{"compound": "Ga6AlSb7", "space_group": "R3, no. 146", "method": "SevenNet-l3i5 (machine-learned potential)", "bulk modulus B [GPa]": 27}
{"compound": "ScGa2AlO6", "space_group": "R3, no. 146", "method": "MACE-MPA-0 (machine-learned potential)", "bulk modulus B [GPa]": 185}
{"compound": "monoclinic indium monoselenide", "experiment": "bulk modulus 44 GPa (equation-of-state fit)", "method": "PET-OMat-S+D3(BJ) (machine-learned potential)", "bulk modulus B [GPa]": 26}
{"compound": "magnesium phosphide", "space_group": "P-3m1, no. 164", "method": "PBEsol", "bulk modulus B [GPa]": 64}
{"compound": "Al8As7P", "space_group": "Pmm2", "method": "PET-OMat-S (machine-learned potential)", "bulk modulus B [GPa]": 69}
{"compound": "Mg2TiSiO6", "space_group": "R3", "method": "rigid-ion Morse (force field)", "bulk modulus B [GPa]": 177}
{"compound": "RuPtNiSi6", "space_group": "P3m1, no. 156", "method": "MACE-MPA-0 (machine-learned potential)", "bulk modulus B [GPa]": 157}
{"compound": "beta′-AgZn", "space_group": "Pm-3m", "method": "PET-MAD-S 1.6 (machine-learned potential)", "bulk modulus B [GPa]": 89}